Simulation summary

Formula	Space group	System	Theory	Result	measured
cubic hafnium(IV) nitride	-	-3% uniaxial strain parallel to [110]	GW (G0W0@r2SCAN)	computed minimum vertical band gap 1.551 eV	unstrained Hf3N4 (cubic Th3P4 type, I-43d): band gap 1.8 eV (nearly direct; spectroscopy combined with theory, soft X-ray spectroscopy)
Sn3S2I2	C2/m	-	optB88-vdW	computed minimum vertical band gap 1.011 eV	-
chalcopyrite silver indium telluride	-	-	evGW@r2SCAN	computed minimum vertical band gap 0.892 eV	smallest direct gap 1.12 eV (300 K, absorption)
orthorhombic LiSiNO	#59	constrained to the LiTiNO lattice	BLYP	computed minimum vertical band gap 2.452 eV	-
rhombohedral Zn2SnGeO6	#146	-	PBEsol	computed minimum vertical band gap 1.918 eV	-
monoclinic MgCd2HgS4	#6	-1.2% uniaxial strain parallel to [001]	LDA	computed minimum vertical band gap 0.915 eV	-
rhombohedral CS14	#166	pressure: 1.5 GPa	rVV10	computed minimum vertical band gap 2.203 eV	-
rhombohedral ordered Mg0.5Zn0.5S	#160	-4.5% (0001) biaxial strain, out-of-plane dimension fixed	TM	computed minimum vertical band gap 2.961 eV	-
rhombohedral ordered Ga0.5Al0.5N	#160	-0.5% uniaxial strain parallel to [11-20]	HSE06	computed minimum vertical band gap 4.010 eV	-
tetragonal RuIn3	#136	[001]–[110] shear strain: +1.2%	HISS	computed minimum vertical band gap 1.218 eV; strain energy per atom 0.761 meV per atom; shear component of the stress tensor 0.924 GPa	-
monoclinic Sr6Te2S3Se	#5	-	HSE06	computed minimum vertical band gap 3.216 eV	-
rock-salt NaCl	Fm-3m	+2.4% biaxial strain in the (110) plane	QSGW	computed minimum vertical band gap 9.193 eV	unstrained NaCl (Fm-3m): band gap 9.0 eV (approximate, optical absorption)
tetragonal Ca3SnSe4	#123	pressure: 1 GPa	HSE06	computed minimum vertical band gap 0.666 eV	-
InNbF6	Fm-3m	-	HSE06	computed minimum vertical band gap 4.225 eV	-
tetragonal MgGa2SiN4	#121	pressure: 9 GPa	DD-r2SCANH	computed minimum vertical band gap 5.522 eV	-
orthorhombic AgLiCu2Br4	#23	constrained to the KLiCu2Br4 lattice	vdW-DF-C09	computed minimum vertical band gap 1.988 eV	-
cubic CsRbSe	#216	-	r2SCAN	computed minimum vertical band gap 2.574 eV	-
tetragonal YSc2InN4	#139	-	HSE06	computed minimum vertical band gap 1.775 eV	-
Sn2PtS3Se3	Cm	+2% biaxial strain in the (001) plane	DD-r2SCANH	computed minimum vertical band gap 1.790 eV	-
trigonal ZnHfN2	#156	under uniaxial strain of +4.5% in the [0001] direction, other dimensions fixed	optB88-vdW	computed minimum vertical band gap 2.140 eV	-
RbNaMgO2	C2/c	at 5 GPa	PBEsol	computed minimum vertical band gap 3.092 eV	-
monoclinic Zn2Sn2S3Se	#8	-	B1WC	computed minimum vertical band gap 2.054 eV	-
tetragonal PbSiO4	#113	-	r2SCAN	computed minimum vertical band gap 0.586 eV	-
tetragonal MgZnGeS4	#82	-2.4% uniaxial strain parallel to [110]	mBEEF	computed minimum vertical band gap 3.023 eV	-
trigonal InGaMo2O8	#164	-	HSE06	computed minimum vertical band gap 4.148 eV	-
Sr2GeO4	Fddd	-	PBEsol+D3(BJ)	computed minimum vertical band gap 3.579 eV	-
anatase (titanium dioxide)	-	under uniaxial strain of +1.5% in the [100] direction, other dimensions fixed	HSE06	computed minimum vertical band gap 3.921 eV	unstrained TiO2 (anatase, I41/amd): smallest direct gap 3.98 eV (experiment quoted from earlier work)
cubic Sr6HfO8	#225	-	HSE06	computed minimum vertical band gap 5.120 eV	-
rhombohedral zinc metagermanate	#148	constrained to the ZnHfO3 lattice	HSEsol	computed minimum vertical band gap 2.592 eV	-
HgCd2STe2	C2	-	r2SCAN	computed minimum vertical band gap 0.955 eV	-
tetragonal InGa2Al2P5	#119	-	BLYP+D3(BJ)	computed minimum vertical band gap 1.486 eV	-
Ba2RhNbO6	Fm-3m	-	LDA	computed minimum vertical band gap 0.847 eV	-